Simulation summary

| crystal | space group | case | method | remark | highest Γ-point phonon frequency [cm⁻¹] | observed |
|---|---|---|---|---|---|---|
| Sb2Te3 | R-3m | +4.5% strain along [11-20], no Poisson relaxation | PBE+D3(BJ) | without LO-TO splitting | 160 | unstrained Sb2Te3 (R-3m): highest zone-centre phonon = 166.4 cm⁻¹ (Raman) |
| TiNb7N8 | Pmmm | - | PET-OMAD-S (machine-learned potential) | without LO-TO splitting | 615 | - |
| Au2WS4 | P-42m | -3% strain applied along the [110] axis | PBE+D3(BJ) | without LO-TO splitting | 424 | - |
| CuO | P42/mmc | - | AM05 | without LO-TO splitting | 548 | CuO (monoclinic (tenorite), C2/c): highest zone-centre phonon = 625 cm⁻¹ (powder, 300 K, Raman spectroscopy) |
| WMoSe4 | - | isolated sheet, ε_biax = +2% in plane | r2SCAN | without LO-TO splitting | 334 | - |
| Na2ZnTe2 | P21/c | - | SevenNet-l3i5 (machine-learned potential) | without LO-TO splitting | 182 | - |
| β-GaS | P63/mmc | +1.5% uniaxial strain along [1-100] | PBE+D3(BJ) | without LO-TO splitting | 356 | unstrained GaS (β, P63/mmc): highest zone-centre phonon = 360.6 cm⁻¹ (single crystal, 298 K, A1g, highest Raman-active mode, Raman scattering) |
| YAu2Cd | Fm-3m | - | AM05 | without LO-TO splitting | 170 | - |